DFT results

formula  symmetry  case  method  remark  E_vac − E_VBM [eV]  measured
CdTiBr3Cl3  -  sheet  DFT (PBEsol)  -  7.24  -
trigonal ScGe2SbS5  No. 156  2D slab, 1 layer thick  rVV10  doubtful  6.66  -
(110)-oriented tetragonal SiO2 surface  No. 82  thickness t = 12.5 Å  DFT (PBE)  -  8.11  SiO2 (amorphous): ionisation energy 9.4 eV
(0001)-oriented hexagonal La2O3 surface  -  thickness t = 18.6 Å  vdW-DF2  -  5.86  -
r-BN  No. 160  2D slab, 5-layer  DFT (PBEsol)  doubtful  5.38  -
monoclinic Bi4InSbTe9  No. 8  2D slab, 1 layer thick  r²SCAN+D4  doubtful  5.39  -
orthorhombic GeS  Pnma  sheet, 1 layer  DFT (PBE)  -  5.02  GeS (orthorhombic (GeS-type, Pnma)): ionisation energy 5.7 eV (photoemission)
AlN  -  (11-20)-oriented film, approx. thickness 8 Å, Sc instead of the outermost Al  DFT (PBE)  -  3.69  -
FeCl3  -  2D slab  HSE03  not the ground state  8.56  -
(11-20)-oriented rhombohedral Al2CS surface  No. 160  thickness t = 5.2 Å  hybrid DFT (HSE06)  -  4.85  -
In2PSb  P3m1  (11-20) surface, 4.4 Å film  DFT (PBEsol)  -  5.25  -
monoclinic ordered SnS1.5Se0.5  No. 12  2D slab, 1 layer thick  rev-vdW-DF2  -  6.35  -
hexagonal-diamond Ge  P63/mmc  (11-20) surface, 6.0 Å film, hydrogen-capped  DFT (PBEsol)  -  4.95  -
Si3H  -  2D slab  DFT (PBEsol)  -  4.78  -
monoclinic InGaSeTe  No. 8  2D slab, 2-layer  DFT (r2SCAN)  doubtful  5.28  -
3R-WS2  -  2D slab, 1 layer thick  HSE03  -  5.99  WS2 (R3m): ionisation energy 5.74 eV (film, 1 layer)